Al3PdLa (space group I4mm) by PET-MAD-S 1.6 (machine-learned potential) -> V/N 20 Å³ per atom
Li5NCl2 (space group R-3m), -1.5% uniaxial strain along [1-100] by r2SCAN+D3(BJ)-ATM -> V/N 13 Å³ per atom
TiSiS2 (space group Pmm2), under uniaxial strain of +0.5% in the [100] direction by LDA -> V/N 16 Å³ per atom
AlIn4P5 (space group Imm2), under 8 GPa by MACE-MPA-0 (machine-learned potential) -> V/N 23 Å³ per atom
Zr2NS (space group R-3m) by PBEsol -> V/N 15 Å³ per atom
SnGeSi4 (space group P-1), under uniaxial strain of -1.5% in the [010] direction by MACE-MPA-0 (machine-learned potential) -> V/N 23 Å³ per atom
CrS2 (space group Fd-3m), ferromagnetic configuration by PBEsol -> V/N 17 Å³ per atom
beta-Mo2N, +1% isotropic strain within the (001) plane by r2SCAN -> V/N 12 Å³ per atom [experiment: unstrained Mo2N (I41/amd): volume = 11.76 Å³/atom (diffraction)]
GeSi3 (space group R3m), under 2 GPa by LDA -> V/N 20 Å³ per atom
VK3Ge2O7 (space group P6_3/mmc) by PBE+U -> V/N 16 Å³ per atom
NbMo3N4 (space group C2/m), -1% biaxial strain in the (010) plane by PBE -> V/N 10 Å³ per atom
rock-salt NbC (space group Fm-3m) by PET-OMat-S (machine-learned potential) -> V/N 11 Å³ per atom [experiment: volume = 11.16 Å³/atom (diffraction)]
Cu (space group Fm-3m), under 3 GPa by MACE-MPA-0 (machine-learned potential) -> V/N 12 Å³ per atom [experiment: Cu (Fm-3m) at ambient pressure: volume = 11.81 Å³/atom (diffraction)]
SnGeTe2 (space group R3m), +1% biaxial strain in the (0001) plane by PET-MAD-S 1.6 (machine-learned potential) -> V/N 31 Å³ per atom
V3La2K2O10 (space group I4/mmm) by PBE+U -> V/N 13 Å³ per atom
Al8Mn4La (space group I4/mmm), -0.75% isotropic strain within the (001) plane by MACE-MPA-0 (machine-learned potential) -> V/N 15 Å³ per atom
Cd2SeTe (space group R3m), -2% isotropic strain within the (0001) plane by PBE -> V/N 32 Å³ per atom
trigonal BaSi2 (space group P-3m1) by PET-OMAD-S (machine-learned potential) -> V/N 25 Å³ per atom [experiment: volume = 25.20 Å³/atom (diffraction)]
SnMoS2Te2 (space group P-6m2) by rev-vdW-DF2 -> V/N 24 Å³ per atom
Nb2CaBaO6 (space group P4/mmm), -1.5% isotropic strain within the (001) plane by PET-OMat-S (machine-learned potential) -> V/N 13 Å³ per atom
AlInP2 (space group P-4m2) by PBE -> V/N 23 Å³ per atom
cubic perovskite TaNaO3 by PET-OMAD-S (machine-learned potential) -> V/N 12 Å³ per atom [experiment: volume = 12.15 Å³/atom (diffraction)]
MoW (space group Cmme), under 6 GPa by PBEsol -> V/N 15 Å³ per atom
SnCd2GeO6 (space group R3) by SevenNet-l3i5+D3(BJ) (machine-learned potential) -> V/N 12 Å³ per atom